DFT results

[PBE] PbGe2 (P-6m2): theoretical density = 6.539 g/cc, mean distance to the closest neighbouring atom = 2.600 angstrom, a-axis length = 4.356 angstrom, unit-cell parameter c = 21.79 angstrom, average Pb-site bond length (4 nearest neighbors) = 2.769 angstrom
[r2SCAN] LuMn2Si2 (I4/mmm): theoretical density = 7.431 g/cc, mean distance to the closest neighbouring atom = 2.489 angstrom, a-axis length = 3.828 angstrom, unit-cell parameter c = 10.40 angstrom, average Mn-site bond length (4 nearest neighbors) = 2.371 angstrom
[PBE+D3(BJ)] PbSnBr6 (R3): theoretical density = 4.907 g/cc, mean distance to the closest neighbouring atom = 2.698 angstrom, a-axis length = 7.208 angstrom, unit-cell parameter c = 18.17 angstrom, average Br-site bond length (2 nearest neighbors) = 2.848 angstrom
[PBEsol] LaPbAlTiO6 (F-43m), +1% strain applied along the [001] axis: theoretical density = 7.515 g/cc, mean distance to the closest neighbouring atom = 2.067 angstrom, minimum first-shell coordination distance d_min of Ti = 1.942 angstrom, longest Ti–neighbour distance in the first coordination sphere = 1.963 angstrom, mean transverse strain ε_trans = -0.292 %
[PBE] ZnAl2P2I2 (P1): theoretical density = 3.591 g/cc, mean distance to the closest neighbouring atom = 2.429 angstrom, a-axis length = 7.286 angstrom, b-axis length = 7.433 angstrom, unit-cell parameter c = 7.907 angstrom
[r2SCAN+rVV10] Cd2SeTe (Pmmn): theoretical density = 7.045 g/cc, mean distance to the closest neighbouring atom = 2.822 angstrom, a-axis length = 4.154 angstrom, b-axis length = 4.163 angstrom, unit-cell parameter c = 11.76 angstrom, average Cd-site bond length (3 nearest neighbors) = 2.892 angstrom
[PBEsol] Nb2C (R-3m): theoretical density = 7.876 g/cc, mean distance to the closest neighbouring atom = 2.167 angstrom, a-axis length = 3.123 angstrom, unit-cell parameter c = 14.81 angstrom, average Nb-site bond length (3 nearest neighbors) = 2.167 angstrom [measured: Nb2C (orthorhombic): density = 7.85 g/cm³ (theoretical (fully dense))]
[PBE] La2MnFeO6 (P4/mmm): theoretical density = 6.882 g/cc, mean distance to the closest neighbouring atom = 2.091 angstrom, a-axis length = 3.871 angstrom, unit-cell parameter c = 7.803 angstrom, average Mn-site bond length (6 nearest neighbors) = 1.932 angstrom
[PBEsol] CsMoH3 (Pm-3m) (remark: doubtful): theoretical density = 5.567 g/cc, mean distance to the closest neighbouring atom = 2.222 angstrom, average H-site bond length (2 nearest neighbors) = 2.052 angstrom
[PBEsol] Cs2PdI6 (Fm-3m), +2% uniaxial strain along [110]: theoretical density = 5.364 g/cc, mean distance to the closest neighbouring atom = 2.966 angstrom, minimum first-shell coordination distance d_min of Pd = 2.686 angstrom, longest Pd–neighbour distance in the first coordination sphere = 2.689 angstrom, mean transverse strain ε_trans = -0.641 %
[PBE] KAlHf2O6 (Fm-3m): theoretical density = 6.135 g/cc, mean distance to the closest neighbouring atom = 2.234 angstrom, a-axis length = 8.252 angstrom, average Al-site bond length (12 nearest neighbors) = 2.918 angstrom
[r2SCAN] KGe2Br5 (I4/mcm): theoretical density = 3.916 g/cc, mean distance to the closest neighbouring atom = 2.679 angstrom, a-axis length = 8.344 angstrom, unit-cell parameter c = 14.22 angstrom, average Ge-site bond length (8 nearest neighbors) = 3.185 angstrom
[PBE] antiperovskite Co3SnC (Pm-3m), (001)-plane biaxial strain: +2.4%: theoretical density = 8.728 g/cc, mean distance to the closest neighbouring atom = 2.088 angstrom, minimum first-shell coordination distance d_min of Co = 1.889 angstrom, longest Co–neighbour distance in the first coordination sphere = 1.967 angstrom, out-of-plane strain normal to (001) = -1.654 %
[PBEsol] ZrSi3C4 (P3m1): theoretical density = 3.963 g/cc, mean distance to the closest neighbouring atom = 1.938 angstrom, a-axis length = 3.179 angstrom, unit-cell parameter c = 21.40 angstrom, average Zr-site bond length (4 nearest neighbors) = 2.114 angstrom
[r2SCAN+rVV10] Ge2BiSbS5 (R3m): theoretical density = 5.018 g/cc, mean distance to the closest neighbouring atom = 2.622 angstrom, a-axis length = 3.842 angstrom, unit-cell parameter c = 49.42 angstrom
[PBE] ZrHfSi4 (F222): theoretical density = 6.424 g/cc, mean distance to the closest neighbouring atom = 2.653 angstrom, a-axis length = 5.089 angstrom, b-axis length = 8.668 angstrom, unit-cell parameter c = 8.955 angstrom, average Hf-site bond length (10 nearest neighbors) = 2.830 angstrom
[PBE] AgBS2 (I-42d): theoretical density = 4.648 g/cc, mean distance to the closest neighbouring atom = 2.107 angstrom, a-axis length = 5.487 angstrom, unit-cell parameter c = 8.676 angstrom, average Ag-site bond length (4 nearest neighbors) = 2.555 angstrom
[LDA] Hf2SiN4 (Pm): theoretical density = 7.527 g/cc, mean distance to the closest neighbouring atom = 1.871 angstrom, a-axis length = 8.068 angstrom, b-axis length = 3.254 angstrom, unit-cell parameter c = 8.240 angstrom, lattice angle β of the conventional cell = 115.9 °
[PBE] ZrH2 (I41/amd): theoretical density = 4.222 g/cc, mean distance to the closest neighbouring atom = 1.975 angstrom, a-axis length = 3.719 angstrom, unit-cell parameter c = 10.61 angstrom, average H-site bond length (3 nearest neighbors) = 1.979 angstrom [measured: ZrH2 (tetragonal, I4/mmm): density = 5.616 g/cm³]
[r2SCAN] ScAl3C3 (P-6m2): theoretical density = 2.858 g/cc, mean distance to the closest neighbouring atom = 2.015 angstrom, a-axis length = 3.425 angstrom, unit-cell parameter c = 9.262 angstrom, average first-shell bond length around the Al site = 2.030 angstrom
[PBE+D3(BJ)] CdSe (P3221): theoretical density = 6.567 g/cc, a-axis length = 4.127 angstrom [measured: CdSe (hexagonal 6mm, P63mc): density = 5684 kg/m³]
[PBE] ZrRuN (Pmn21): theoretical density = 8.446 g/cc, mean distance to the closest neighbouring atom = 2.128 angstrom, a-axis length = 3.237 angstrom, b-axis length = 4.987 angstrom, unit-cell parameter c = 5.025 angstrom, average Ru-site bond length (3 nearest neighbors) = 2.084 angstrom
[PBEsol] ReZn (Pm-3m): theoretical density = 15.35 g/cc, mean distance to the closest neighbouring atom = 2.605 angstrom, a-axis length = 3.008 angstrom, average Re-site bond length (8 nearest neighbors) = 2.605 angstrom
[PBEsol] SmRhIn5 (P4/mmm): theoretical density = 8.629 g/cc, mean distance to the closest neighbouring atom = 2.880 angstrom, a-axis length = 4.618 angstrom, unit-cell parameter c = 7.466 angstrom, average Sm-site bond length (12 nearest neighbors) = 3.240 angstrom [measured: a = 4.614, c = 7.459 Å (single crystal, single-crystal X-ray diffraction)]
[PBEsol] SbMnO3 (P63/mmc): theoretical density = 5.860 g/cc, mean distance to the closest neighbouring atom = 1.992 angstrom, a-axis length = 3.561 angstrom, average Sb-site bond length (6 nearest neighbors) = 2.300 angstrom
[PBEsol] PbSi3C2Ge2 (P3m1): theoretical density = 5.955 g/cc, mean distance to the closest neighbouring atom = 2.180 angstrom, a-axis length = 3.169 angstrom, unit-cell parameter c = 14.77 angstrom, average Pb-site bond length (10 nearest neighbors) = 3.171 angstrom
[PBE] nitratine (NaNO3) (R-3c): theoretical density = 2.153 g/cc, mean distance to the closest neighbouring atom = 1.503 angstrom, a-axis length = 5.163 angstrom, unit-cell parameter c = 17.04 angstrom, average Na-site bond length (6 nearest neighbors) = 2.442 angstrom [measured: density = 2260 kg/m³ (solid), a = 5.07, c = 16.822 Å]
[PBEsol] rocksalt SiC (Fm-3m): theoretical density = 4.054 g/cc, mean distance to the closest neighbouring atom = 2.018 angstrom, a-axis length = 4.035 angstrom, minimum nearest-neighbour distance for Si = 2.018 angstrom [measured: SiC (6H, P63mc): density = 3.22 g/cm³ (ceramic, 298 K, hot-pressed SiC-N grade, minor sintering additives, about 0.6 wt% O)]
[PBE] Ag2AuSn (Fm-3m): theoretical density = 11.20 g/cc, mean distance to the closest neighbouring atom = 2.947 angstrom, a-axis length = 6.806 angstrom, average Au-site bond length (8 nearest neighbors) = 2.947 angstrom
[PBEsol] KNbO3 (Pm-3m), +2% biaxial strain in the (001) plane: theoretical density = 4.568 g/cc, mean distance to the closest neighbouring atom = 2.172 angstrom, minimum first-shell coordination distance d_min of K = 2.837 angstrom, longest K–neighbour distance in the first coordination sphere = 2.875 angstrom, out-of-plane strain normal to (001) = -0.698 % [measured: unstrained KNbO3 (cubic perovskite, Pm-3m): density = 4.634 g/cm³ (calculated from crystal structure)]
[PBEsol] Heusler MnRu2Si (Fm-3m), +1.5% biaxial strain in the (001) plane: theoretical density = 9.322 g/cc, mean distance to the closest neighbouring atom = 2.546 angstrom, minimum first-shell coordination distance d_min of Si = 2.546 angstrom, longest Si–neighbour distance in the first coordination sphere = 2.546 angstrom, out-of-plane strain normal to (001) = -1.337 %
[PBE] Li2SbNbO6 (R3): theoretical density = 5.016 g/cc, mean distance to the closest neighbouring atom = 1.977 angstrom, a-axis length = 5.188 angstrom, unit-cell parameter c = 13.83 angstrom, average Sb-site bond length (6 nearest neighbors) = 2.012 angstrom